Calculated properties

Compound	Space group	System	lab value	Theory	Remark	Result
SnZrN2	Ima2	-	-	PBEsol	-	mean electron mass 0.43 m_e
AuCo$_3$	Pm-3m, cubic	-	-	AM05	-	elastic Debye temperature 391.9 K
Co$_3$WSi$_8$	Cmmm, orthorhombic	-	-	GFN1-xTB (tight binding)	doubtful: it relaxed to a cell whose proportions differ from the given one's by over 8%	bulk modulus 159 GPa
beta-bismuth monoiodide	C2/m, monoclinic	-	band gap 0.12 eV (at 316 K, by angle-resolved photoemission, on a single crystal)	r2SCAN+rVV10	-	calculated smallest direct gap 0.955 eV
HfZr3O8	R-3m	-	-	r2SCAN	-	lattice constant a 3.590 Å; lattice constant c 35.17 Å; density 7.360 g/cm³; mean distance to the nearest neighbour 2.191 Å
B2 AuZn	Pm-3m	-3.6% biaxial strain in the (001) plane	-	LDA	doubtful	energy relative to the unstrained cell 6.283 meV/atom
rutile TiO2	P42/mnm	+1% biaxial strain in the (001) plane, other dimensions held	-	GFN1-xTB (tight binding)	-	energy relative to the unstrained cell 1.663 meV/atom; mean in-plane stress, positive in tension 2.815 GPa
Cu$_3$Sr$_2$O$_4$Cl$_2$	I4/mmm, tetragonal	-	-	PBEsol	-	spin polarisation near the Fermi level 8.01 %
Pr$_2$CuO$_4$ (praseodymium cuprate)	I4/mmm, tetragonal	-	ordered moment 0.4 μB (for Cu, neutron scattering)	rSCAN	-	density of states within about 0.2 eV of the Fermi level 1.776 states/eV per atom; spin polarisation near the Fermi level 96.04 %; largest spin moment on one atom 1.721 μB
AlGd$_2$NdO$_6$	Cmc2$_1$, orthorhombic	-	-	PBE+U	-	volume 14 Å³/atom
GaAl2As3	Imm2	-	-	PBE	-	hole mass (harmonic mean over directions) 0.187 m_e
AlB$_2$N$_3$	P3m1, trigonal	-	-	rVV10	-	bulk modulus 103 GPa
Al$_4$Ni$_3$Ag	P4/mmm, tetragonal	-	-	r2SCAN	-	energy of formation -0.5 eV/atom
NiPtPd$_2$Si$_4$	Pm, monoclinic	-	-	PBEsol	-	calculated band gap 0.0 eV
Fe$_2$SSe	-	ultrathin sheet, uniaxially strained by +1.5% along a shortest lattice vector	-	PBEsol	doubtful: the k-mesh, or the interpolation on it, may be too coarse	work function 4.5 eV
ThCr2Si2-type Ni$_2$KSe$_2$	-	3 GPa	-	r2SCAN	-	density of states within about 0.2 eV of the Fermi level 1.013 states/eV per atom